At the GGA-PBEsol level, trigonal C₅Si₃TiW (P3m1, trigonal) shows a theoretical energy gap of 0.00 eV.

According to GGA-PBEsol, In2AlNAs2 (I-4m2) (+1% biaxial strain in the (001) plane, other dimensions held) has a theoretical energy gap of 0.00 eV.

In experiments on La2ZnTiO6 (P21/c), the band gap is 3.9 eV (powder, diffuse reflectance). At the r²SCAN level, rhombohedral lanthanum zinc titanate (R-3, rhombohedral) shows a theoretical energy gap of 3.45 eV.

According to HSEsol, rhombohedral scandium indium hafnium selenide Sc₃In₃HfSe₈ (R-3m, rhombohedral) has a theoretical energy gap of 0.50 eV.

According to r²SCAN, AlIn3Si2S2 (C2) has a theoretical energy gap of 1.32 eV.

At the HSEsol level, Hf2Zr2C (P-3m1) shows a theoretical energy gap of 0.00 eV.

At the HSE level, orthorhombic intermetallic Nb₃Mo₃CuAl (Pmm2, orthorhombic) shows a theoretical energy gap of 0.00 eV.

According to r²SCAN, trigonal intermetallic Cu₂Co (P-3m1, trigonal) has a theoretical energy gap of 0.00 eV.

At the GW (G₀W₀@r2SCAN) level, orthorhombic zinc tin oxide ZnSn₃O₄ (Pmm2, orthorhombic) shows a theoretical energy gap of 1.13 eV.

According to GGA-PBEsol, orthorhombic intermetallic TiNbGaAl (Pmmm, orthorhombic) ((100)-plane biaxial strain: -2%) has a theoretical energy gap of 0.00 eV.

According to HSE, cubic intermetallic CaLaIr₂ (Fm-3m, cubic) has a theoretical energy gap of 0.00 eV.

At the HSE level, orthorhombic intermetallic WRuCoNi (Pmmm, orthorhombic) ((001)-plane biaxial strain: +1%) shows a theoretical energy gap of 0.00 eV.

According to HSE, orthorhombic AsGa₅N₂P₂ (Imm2, orthorhombic) has a theoretical energy gap of 1.33 eV.

According to HSE, rhombohedral rubidium indium oxide RbInO₂ (R-3m, rhombohedral) (+3% [0001] uniaxial strain) has a theoretical energy gap of 3.51 eV.

Experimentally, Si0.5Ge0.5 (alloy, amorphous) has an optical gap of 1.43 eV (film, hydrogenated a-Si,Ge:H, about 50 at.% Ge, magnetron sputtered, Tauc plot). According to WC, rhombohedral GeSi (R-3m, rhombohedral) ((0001)-plane biaxial strain: +1.5%) has a theoretical energy gap of 0.20 eV.

At the M11-L level, tetragonal strontium silver sulfide SrAg₂S₂ (I4₁/amd, tetragonal) shows a theoretical energy gap of 2.43 eV.

At the GW (G₀W₀@HSE06) level, tetragonal Ag₂BInS₄ (I-4, tetragonal) shows a theoretical energy gap of 2.43 eV.

According to DD-r2SCANH, monoclinic HZO (P2/c, monoclinic) has a theoretical energy gap of 6.94 eV.

At the DFT-LDA level, triclinic HSTl (P-1, triclinic) shows a theoretical energy gap of 0.38 eV.

Experimentally, RhV3 (Pm-3n) has a band gap of 0 eV (A15, a metal, no gap). At the HSE level, A15 RhV₃ shows a theoretical energy gap of 0.00 eV.

According to HSE, Na4Ag2PSb (Amm2) has a theoretical energy gap of 1.17 eV.

According to DD-r2SCANH, rhombohedral strontium bismuth indium oxide SrBi₂In₂O₇ (R32, rhombohedral) has a theoretical energy gap of 5.31 eV.

According to PBEsol+D3(BJ), tetragonal potassium lithium selenide KLiSe (P4/nmm, tetragonal) (at 1.5 GPa) has a theoretical energy gap of 3.05 eV.

At the r²SCAN level, rhombohedral magnesium indium titanium oxide MgIn₂TiO₆ (R3, rhombohedral) shows a theoretical energy gap of 3.35 eV.

According to mBEEF, TiTa4 (R-3m) (-3.6% biaxial strain in the (0001) plane, other dimensions held) has a theoretical energy gap of 0.00 eV.

According to WC, hexagonal CIn₂N₂O₂ (P6₃/mmc, hexagonal) has a theoretical energy gap of 1.97 eV.

Experimentally, unstrained MoC (phase not stated) has a band gap of 0 eV (a metal, no gap). At the DFT-LDA level, gamma-molybdenum monocarbide (P-6m2, hexagonal) ((10-10)-plane biaxial strain: +1%) shows a theoretical energy gap of 0.00 eV.

Experiment gives GaSe (R3m) a band gap of 2.1 eV (Photoluminescence). According to DFT-LDA, 3R-gallium selenide has a theoretical energy gap of 0.77 eV.

At the evGW0@r2SCAN level, monoclinic magnesium vanadium oxide Mg₃VO₄ (P2/c, monoclinic) (under biaxial strain of -3.6% in the (100) plane, other dimensions fixed) shows a theoretical energy gap of 3.92 eV.

Experiment gives Ga (Cmce) a band gap of 0 eV (a metal, no gap). According to HSE, triclinic gallium (P-1, triclinic) has a theoretical energy gap of 0.00 eV.

Measurements on MoSSe (P3m1) find an optical gap of 1.78 eV (film, 1 layer, 0 K, photoluminescence of the neutral exciton). At the GW (G₀W₀@HSE06) level, 3R-MoSSe ((0001)-plane biaxial strain: +1.5%) (remark: doubtful: the step to a band edge, which was taken from another method's bands, may not hold here) shows a theoretical energy gap of 1.16 eV.

Experiment gives unstrained ZnTe (cubic, F-43m) a band gap of 2.25 eV (300 K). At the SCAN level, zincblende zinc telluride (-2.4% [110] uniaxial strain) shows a theoretical energy gap of 1.48 eV.